AuAsO4 (C2/c) by DD-r2SCANH with spin-orbit coupling → theoretical electronic band gap 4.80 eV
MgHfBr6 (R-3) by r2SCAN+rVV10 → theoretical electronic band gap 3.06 eV
Bi7MnV8O32 (P1) by HSE → theoretical electronic band gap 3.18 eV
Bi15ScZr16O56 (R-3m) by HSE → theoretical electronic band gap 4.00 eV
germanium disulfide (GeS2) (I-42d) by HSE → theoretical electronic band gap 3.70 eV [measured: GeS2 (phase not stated): band gap = 3.4 eV]
Ba8Zr7TiO24 (Pm-3m) by r2SCAN0 → theoretical electronic band gap 5.39 eV
Hf2AgN (P6_3/mmc) by HSE → theoretical electronic band gap 0.00 eV
Ca2Ga2GeO7 (P2_1) by HSE → theoretical electronic band gap 4.96 eV
La5AgTe4 (C2/m) by HSE → theoretical electronic band gap 0.00 eV
Sn4Te3S (P2/c) by HSE → theoretical electronic band gap 0.15 eV
alpha-zinc diphosphide by DD-r2SCANH with spin-orbit coupling → theoretical electronic band gap 2.19 eV [measured: band gap = 2.14 eV (300 K, indirect absorption edge)]
Sc2GeSe (I4_1/amd) by HSE → theoretical electronic band gap 0.00 eV
defect chalcopyrite mercury gallium selenide by HSE → theoretical electronic band gap 1.90 eV [measured: band gap = 1.8 eV (powder, 295 K, diffuse reflectance)]
Er2CuGe4O12 (P-1) by r²SCAN (remark: 4f levels left out) → theoretical electronic band gap 1.92 eV
Suzuki phase Na6CdCl8 by r2SCAN+rVV10 → theoretical electronic band gap 4.82 eV
defect chalcopyrite cadmium gallium telluride by an optimally tuned hybrid with spin-orbit coupling → theoretical electronic band gap 1.92 eV
Ca3AlN3 (P21/c) by TASK → theoretical electronic band gap 4.03 eV
AgAuSe (Cmcm) by r²SCAN → theoretical electronic band gap 0.65 eV
ScSnH (P-6m2) by HSE → theoretical electronic band gap 0.00 eV
BaInP (Pnma) by HSE → theoretical electronic band gap 0.40 eV
Ag2GeTeO6 (R3) by DD-r2SCANH with spin-orbit coupling → theoretical electronic band gap 2.84 eV
CaNiIrSi2 (I-4m2) by r²SCAN → theoretical electronic band gap 0.00 eV
Ga3AlN4 (Pm) by HSE → theoretical electronic band gap 3.73 eV [measured: Al0.25Ga0.75N (alloy): optical gap = 4.2 eV (film, nanostructure, 10 K, approximate absorption edge, waveguide layer in GaN quantum dot heterostructure, photoluminescence excitation)]
Zn2Al2S5 (P2_1) by HSE → theoretical electronic band gap 4.29 eV